* L10 NiFe (P4/mmm): PBEsol density of states within about 0.2 eV of the Fermi level 0.631 states/eV per atom, mean Fermi velocity 4.507 10⁵ m/s, spin polarisation near the Fermi level -31.60 %, largest spin moment on one atom 2.598 μB [experiment: NiFe (alloy, Fm-3m): ordered moment 2.6 μB (for Fe, neutron diffuse scattering)]
* Ru₃CN₂ (Amm2), using the Ta₃CN₂ cell parameters: r²SCAN density of states within about 0.2 eV of the Fermi level 0.672 states/eV per atom
* Ir₅Pt₃ (P4/mmm), at 2.5 GPa: r²SCAN density of states within about 0.2 eV of the Fermi level 1.204 states/eV per atom
* Y₂Rh₃Al (R3̄m): optB88-vdW density of states within about 0.2 eV of the Fermi level 0.448 states/eV per atom
* MgSc₃Ir₂ (P4/mmm): PBEsol density of states within about 0.2 eV of the Fermi level 0.472 states/eV per atom, shear modulus (Hill average) 51.05 GPa, Young's modulus (Hill average) 127.3 GPa, elastic constant C11 215.1 GPa, elastic constant C12 33.93 GPa, elastic constant C13 55.11 GPa
* In₄PbS₃ (I4/mmm): N12 density of states within about 0.2 eV of the Fermi level 0.277 states/eV per atom
* HfTi₂B₆ (P6/mmm), using the HfZr₂B₆ cell parameters: optB86b-vdW density of states within about 0.2 eV of the Fermi level 0.151 states/eV per atom
* W₂Rh₃Zn (P4/mmm): r²SCAN density of states within about 0.2 eV of the Fermi level 0.489 states/eV per atom, Drude plasma energy (mean over directions) 6.293 eV, Drude plasma energy (in the basal plane) 6.655 eV, Drude plasma energy (along c) 5.496 eV, resistivity times mean free path, ρλ (mean over directions) 8.411 10⁻¹⁶ Ω m², resistivity times mean free path, ρλ (in the basal plane) 7.609 10⁻¹⁶ Ω m²
* Cu₂SnSb (R3̄m), using the Au₂SnSb cell parameters: PBEsol density of states within about 0.2 eV of the Fermi level 0.496 states/eV per atom, mean Fermi velocity 8.387 10⁵ m/s, Drude plasma energy (mean over directions) 7.150 eV, Drude plasma energy (in the basal plane) 7.696 eV, Drude plasma energy (along c) 5.909 eV, resistivity times mean free path, ρλ (mean over directions) 9.442 10⁻¹⁶ Ω m²
* MnZnSi (P4/nmm): r²SCAN+SOC (remark: not the ground state) density of states within about 0.2 eV of the Fermi level 0.470 states/eV per atom, largest spin moment on one atom 2.422 μB, largest orbital moment on one atom, in size 0.008 μB
* NiBi₂ (C2/m): rev-vdW-DF2 density of states within about 0.2 eV of the Fermi level 0.509 states/eV per atom
* HfFeNiSi₂ (I4̄m2): r²SCAN+SOC density of states within about 0.2 eV of the Fermi level 0.477 states/eV per atom
* Hf2TaWC4 (I4/mmm): rev-vdW-DF2 density of states within about 0.2 eV of the Fermi level 0.279 states/eV per atom
* ScZrLiZn (P4mm): WC density of states within about 0.2 eV of the Fermi level 1.101 states/eV per atom, mean Fermi velocity 1.529 10⁵ m/s
* NbAuAl (I4mm): HSE06 density of states within about 0.2 eV of the Fermi level 0.443 states/eV per atom, mean Fermi velocity 4.811 10⁵ m/s
* ordered GeSe₀.₅Te₀.₅ (I4̄2d): r²SCAN+SOC density of states within about 0.2 eV of the Fermi level 0.416 states/eV per atom
* La₃Al (Pm3̄m): WC density of states within about 0.2 eV of the Fermi level 1.290 states/eV per atom, mean Fermi velocity 3.333 10⁵ m/s
* Pd5GeSi4 (P4/mmm): HSE06 (remark: doubtful) density of states within about 0.2 eV of the Fermi level 0.288 states/eV per atom
* LaFe2Ge2 (I4/mmm), +0.8% uniaxial strain along [100]: r²SCAN+SOC density of states within about 0.2 eV of the Fermi level 0.679 states/eV per atom
* ordered TiS₀.₅Se₀.₅Te (Pm): BEEF-vdW density of states within about 0.2 eV of the Fermi level 0.405 states/eV per atom
* TiPtTe₄ (P3̄m1): r²SCAN+rVV10 density of states within about 0.2 eV of the Fermi level 0.409 states/eV per atom
* rutile VO2 (P42/mnm): PBEsol+SOC density of states within about 0.2 eV of the Fermi level 0.512 states/eV per atom, largest spin moment on one atom 1.033 μB, largest orbital moment on one atom, in size 0.023 μB
* TiAuB (P3̄m1): r²SCAN density of states within about 0.2 eV of the Fermi level 0.391 states/eV per atom, Drude plasma energy (mean over directions) 2.711 eV, Drude plasma energy (in the basal plane) 2.769 eV, Drude plasma energy (along c) 2.591 eV, resistivity times mean free path, ρλ (mean over directions) 22.69 10⁻¹⁶ Ω m², resistivity times mean free path, ρλ (in the basal plane) 21.64 10⁻¹⁶ Ω m²
* PrIrPt (Imma), -1% uniaxial strain along [100]: MVS density of states within about 0.2 eV of the Fermi level 0.907 states/eV per atom, spin polarisation near the Fermi level 38.83 %, largest spin moment on one atom 2.017 μB